According to PBEsol, AlGaP$_{2}$ in R3m (remark: without LO-TO splitting) has a maximum zone-center phonon frequency (no LO-TO splitting) of 437 cm⁻¹. According to EAM (force field), hexagonal close-packed zirconium (+2% uniaxial strain along [11-20], other dimensions held) (remark: without LO-TO splitting) has a maximum zone-center phonon frequency (no LO-TO splitting) of 180 cm⁻¹. At the PET-OMAD-S (machine-learned potential) level, BiCd$_{2}$Cl in R$\bar{3}$m (remark: without LO-TO splitting) shows a maximum zone-center phonon frequency (no LO-TO splitting) of 104 cm⁻¹. According to Stillinger-Weber (force field), wurtzite ZnS in P63mc (remark: without LO-TO splitting) has a maximum zone-center phonon frequency (no LO-TO splitting) of 474 cm⁻¹. Experimentally, ZnS (F-43m) has a highest zone-centre phonon of 277.5 cm⁻¹ (16 K, Raman scattering). At the PBE+D3(BJ) level, palladium thiophosphate in P$\bar{3}$m1 (-1.5% biaxial strain in the (0001) plane, other dimensions held) (remark: without LO-TO splitting) shows a maximum zone-center phonon frequency (no LO-TO splitting) of 701 cm⁻¹. Measurements on unstrained Pd3P2S8 (P-3m1) find a highest zone-centre phonon of 720 cm⁻¹ (Raman). At the PET-MAD-S 1.6 (machine-learned potential) level, CdZnTe2 in R3m (remark: without LO-TO splitting) shows a maximum zone-center phonon frequency (no LO-TO splitting) of 175 cm⁻¹. At the r2SCAN+D3(BJ) level, Janus SSeSn in P3m1 (+3.6% uniaxial strain along [11-20]) (remark: without LO-TO splitting) shows a maximum zone-center phonon frequency (no LO-TO splitting) of 311 cm⁻¹. According to PBEsol, AsClMg$_{2}$ in P3m1 (remark: without LO-TO splitting) has a maximum zone-center phonon frequency (no LO-TO splitting) of 332 cm⁻¹. At the PBEsol+D3 level, monoclinic indium(II) selenide (remark: without LO-TO splitting) shows a maximum zone-center phonon frequency (no LO-TO splitting) of 221 cm⁻¹. Experimentally, InSe (gamma (layered), R3m) has a highest zone-centre phonon of 227 cm⁻¹ (Raman). According to SevenNet-0 (machine-learned potential), O$_{9}$Pb$_{3}$Ti$_{2}$Zr in Cmmm (remark: without LO-TO splitting) has a maximum zone-center phonon frequency (no LO-TO splitting) of 784 cm⁻¹. At the PBE level, B1 titanium(IV) carbide (remark: without LO-TO splitting) shows a maximum zone-center phonon frequency (no LO-TO splitting) of 514 cm⁻¹. According to PET-OMat-S (machine-learned potential), AuInSb$_{2}$ in R3m (remark: without LO-TO splitting) has a maximum zone-center phonon frequency (no LO-TO splitting) of 151 cm⁻¹. At the PBE level, BaTiO3 in Amm2 (remark: without LO-TO splitting) shows a maximum zone-center phonon frequency (no LO-TO splitting) of 551 cm⁻¹. In the lab, it shows a highest zone-centre phonon of 532 cm⁻¹ (Raman scattering). According to PBEsol, InAlPAs in R3m (on the lattice of InGaPAs) (remark: without LO-TO splitting) has a maximum zone-center phonon frequency (no LO-TO splitting) of 378 cm⁻¹. According to PBE, a two-dimensional (2D) nanosheet of SbScSe$_{2}$Te (remark: without LO-TO splitting) has a maximum zone-center phonon frequency (no LO-TO splitting) of 252 cm⁻¹. At the CHGNet 0.3.0 (machine-learned potential) level, a sheet of ZrNCl (-2.4% biaxial strain in its plane) (remark: without LO-TO splitting) shows a maximum zone-center phonon frequency (no LO-TO splitting) of 465 cm⁻¹.